Simulation summary

[HSE] FrAl2SbTe2 (P-4m2): calculated direct gap Eg^dir = 1.64 eV, calculated Eg (with SOC) = 1.41 eV
[HSE] monoclinic LiAu₂TaO₄ (C2/c): calculated direct gap Eg^dir = 2.38 eV, calculated Eg (with SOC) = 2.01 eV, density = 10.29 g/cm³, formation energy with respect to competing phases = 83 meV per atom
[HSEsol] tetragonal NaAlC (P4/nmm): calculated direct gap Eg^dir = 3.04 eV, density = 2.64 g/cm³, formation energy with respect to competing phases = 234 meV per atom
[HSE] orthorhombic Cs₂NaAl₂AsSe₃ (Pnma): calculated direct gap Eg^dir = 2.76 eV, calculated Eg (with SOC) = 2.76 eV
[HSE] cubic Si₃As₄ (P4̄3m): calculated direct gap Eg^dir = 1.01 eV, calculated Eg (with SOC) = 0.90 eV, density = 4.24 g/cm³, formation energy with respect to competing phases = 80 meV per atom
[r2SCANh] SrMg2P2 (P-3m1): calculated direct gap Eg^dir = 3.11 eV, density = 2.84 g/cm³, formation energy with respect to competing phases = -127 meV per atom
[r2SCAN+U] orthorhombic perovskite CaCrO₃: calculated direct gap Eg^dir = 0.71 eV
[HSE] hexagonal Li2O2 (P63/mmc): calculated direct gap Eg^dir = 4.44 eV [expt.: optical gap 3.0 eV (powder, 295 K, UV/Vis diffuse reflectance)]
[r2SCAN+rVV10] rhombohedral Rb₄Zr₅O₁₂ (R3̄): calculated direct gap Eg^dir = 4.22 eV
[HSE] orthorhombic CaTi₂O₅ (Cmmm): calculated direct gap Eg^dir = 3.44 eV, density = 4.02 g/cm³, formation energy with respect to competing phases = 113 meV per atom
[HSE] Cs2InGaF6 (R3): calculated direct gap Eg^dir = 5.42 eV, calculated Eg (with SOC) = 5.18 eV
[HSE] orthorhombic Nb₂O₅ (Pmmn): calculated direct gap Eg^dir = 4.50 eV [expt.: Nb2O5 (orthorhombic, Pbam): band gap 3.5 eV]
[HSE] triclinic TlGaCl₆ (P1̄): calculated direct gap Eg^dir = 1.63 eV, calculated Eg (with SOC) = 1.64 eV
[HSE06+D3] chalcopyrite-type CuPN₂: calculated direct gap Eg^dir = 3.69 eV, density = 5.45 g/cm³
[HSE] monoclinic Cu₂ZnGeO₄ (P2/c): calculated direct gap Eg^dir = 2.29 eV, calculated Eg (with SOC) = 2.15 eV
[HSE] Zn3GaAl5Se10S2 (C2): calculated direct gap Eg^dir = 2.84 eV, calculated Eg (with SOC) = 2.77 eV